| Compound | Symmetry | Theory | Result | experimental value |
|---|---|---|---|---|
| Pt3PdY2Si4 | P-4m2 | r²SCAN | mean Bader charge (Y) 1.80 e; mean Bader charge (Pd) -0.77 e; mean Bader charge (Pt) -2.09 e; mean Bader charge (Si) 0.86 e | - |
| PdNbTi | P-3m1 | r²SCAN | permittivity at 633 nm (ε1) -9.9; permittivity at 633 nm (ε2) 34 | - |
| cubic Mn7SrO12 | - | r2SCAN+U | mean Bader charge (Sr) 1.61 e; mean Bader charge (Mn) 1.84 e; mean Bader charge (O) -1.21 e | - |
| CoFr4O3 | P-1 | r2SCAN+U+rVV10 | magnetic moment 0.0 μB/atom | - |
| rhombohedral NbKO3 | - | r²SCAN | volume 13 Å³/atom | NbKO3 (P4mm): volume 12.98 Å³/atom (diffraction) |
| In2Cu3Pd3 | Pmmm | r²SCAN | absorption of a small sphere in water (400 to 700 nm) 22 μm²/μm³; absorption of a small sphere in water (700 to 1350 nm) 4.3 μm²/μm³ | - |
| Sr3SF3 | R-3 | HSE | computed band gap 1.5 eV | - |
| olivine-type GdNaGeO4 | - | r²SCAN | electrons per atom (filled shells, Ge 4p) 1.0; band centre from the valence band top (filled shells, Ge 4p) -3.29 eV; electrons per atom (filled shells, O 2p) 5.0; band centre from the valence band top (filled shells, O 2p) -1.60 eV | - |